Calculated properties

sudburyite (PdSb) (P63/mmc) by r2SCAN → mean atomic volume 20.6 Å^3/atom [measured: volume 20.10 Å³/atom (diffraction)]
Ta2PtAl3 (P63/mmc) by r2SCAN → average formation energy E_f for a vacancy set 2.55 eV
monoclinic LiAc₂NbO₆ (lithium actinium niobium oxide) (P2₁/c) by r2SCAN → magnetic moment per atom 0.00 μB per atom
Ta2WMo2O14 (R-3m) by DD-r²SCANH with spin-orbit coupling → DD-r²SCANH direct–fundamental gap difference E_g,dir − E_g 0.00 eV
tetragonal Pt₄B (platinum boride) (P4/nmm), (0 0 1) surface by r2SCAN → oxygen adsorption energy calculated with the r²SCAN functional -0.10 eV, carbon adsorption energy calculated with the r²SCAN functional 1.66 eV, r2SCAN adsorption energy of C relative to that of O 1.76 eV
rhombohedral MgLa₂GeO₆ (R3̄) by HSE06 → static dielectric constant κ 26.7
orthorhombic SnAlGaMgO₆ (Pna2₁) by r2SCAN → crystallographic density D_x 5.23 g/cm^3, energy relative to the most stable decomposition products 61 meV per atom, cohesion energy 5.33 eV/atom
monoclinic Sn₃Se₄S (C2/m) by r²SCAN+rVV10 → E_f -0.40 eV/atom